Simulation summary

Crystal & Symmetry & Case & Theory & Mean atomic volume [Å^3/atom] & experiment \\
\hline
AuGe$_{3}$La$_{2}$Si$_{3}$ & Amm2 & at 4 GPa & PET-MAD-S 1.6 (machine-learned potential) & 20.8 & - \\
Mo5B2Si & I4/mcm & - & DFT (LDA) & 12.2 & volume = 12.46 Å³/atom (diffraction) \\
BaBiHfNaO$_{6}$ & F-43m & - & DFT (r2SCAN) & 14.3 & - \\
Bi2ScAlO6 & P4/mmm & - & MACE-MPA-0 (machine-learned potential) & 12.4 & - \\
rock-salt CaS & Fm-3m & +2% uniaxial strain along [001] & PET-OMAD-S (machine-learned potential) & 22.6 & unstrained CaS (Fm-3m): volume = 23.03 Å³/atom (diffraction) \\
AlO$_{3}$Sc & C2/m & +0.75% biaxial strain in the (001) plane & rigid-ion Morse (force field) & 10.5 & unstrained AlO3Sc (Pnma): volume = 9.30 Å³/atom (283 K, diffraction) \\
ordered HgS$_{0.5}$Te$_{0.5}$ & R3m & +0.75% uniaxial strain along [11-20] & SevenNet-0 (machine-learned potential) & 32.0 & - \\
Ag$_{2}$Ni$_{3}$Sn$_{2}$ & C2/m & - & PET-OMat-S (machine-learned potential) & 17.5 & - \\
TiRuTe & F-43m & +4.5% biaxial strain in the (111) plane & DFT-PBE & 20.1 & - \\
Mn21C6As2 & Fm-3m & - & DFT-PBE & 9.8 & - \\
LiSbSe$_{2}$ & Cm & +3% biaxial strain in the (001) plane & PET-OMAD-S (machine-learned potential) & 24.0 & - \\
rhombohedral BiAlO3 & R3c & - & DFT (r2SCAN) & 11.1 & - \\
ordered Sn$_{0.5}$Ge$_{0.25}$Si$_{0.25}$O$_{2}$ & P2/m & +4.5% biaxial strain in the (001) plane & DFT-PBEsol & 10.8 & - \\
Al3PAs2 & Imm2 & -1.5% uniaxial strain along [010] & DFT-PBE & 22.5 & - \\
rock-salt BaS & Fm-3m & - & AM05 & 32.5 & volume = 32.58 Å³/atom (diffraction) \\
MgP$_{2}$Ru & R3m & - & DFT-PBEsol & 20.2 & - \\
corundum-type In$_{2}$O$_{3}$ & R-3c & - & MACE-MPA-0 (machine-learned potential) & 13.2 & volume = 12.61 Å³/atom (diffraction) \\
AlLa$_{2}$NiO$_{6}$ & R-3 & - & PET-OMat-S (machine-learned potential) & 11.6 & - \\
O3-NaCoO2 & R-3m & - & DFT-PBEsol & 9.2 & - \\
Al$_{2}$NiRu & P4/mmm & -1.6% biaxial strain in the (001) plane & LAK & 12.7 & - \\
ordered Cs$_{0.5}$K$_{0.5}$CoF$_{4}$ & P4/nmm & - & PBE+U & 16.2 & - \\
PdS & P4$_{2}$/mmc & - & PET-OMat-S (machine-learned potential) & 19.3 & PdS (P42/m): volume = 17.07 Å³/atom (diffraction) \\
PdNi3 & R-3m & no spin & DFT-PBE & 12.1 & - \\
Cd$_{5}$HgTe$_{6}$ & C2/m & at 3 GPa & DFT-PBE & 27.7 & - \\